First-principles data

graphite (carbon) (P6₃/mmc), +1.5% uniaxial strain along [1-100]
functional: rVV10
average volume per atom: 9.0 Å³ per atom
experiment: unstrained C (P63/mmc): volume = 8.82 Å³/atom (diffraction)

Cu₃Ni₂ (Immm)
functional: HSE06
remark: doubtful
average volume per atom: 11.8 Å³ per atom

Mo₅WN₃ (P3m1), +3% biaxial strain in the (0001) plane
functional: r2SCAN+SOC
average volume per atom: 12.4 Å³ per atom

HgSe2 (Fm-3m)
functional: r2SCAN
average volume per atom: 25.6 Å³ per atom

Sn₂AuNi₃Sb (Cm), +3% biaxial strain in the (001) plane
functional: PBEsol
average volume per atom: 17.5 Å³ per atom

ReMoTa₂ (Fm3̄m)
functional: rSCAN
average volume per atom: 16.4 Å³ per atom

potassium uranate (I4/mmm), +2% biaxial strain in the (100) plane
functional: MACE-MPA-0 (machine-learned potential)
average volume per atom: 19.0 Å³ per atom
experiment: unstrained K2UO4 (I4/mmm): volume = 17.62 Å³/atom (diffraction)

Ru₂ScZr₂Mg (I4mm)
functional: r2SCAN
average volume per atom: 18.8 Å³ per atom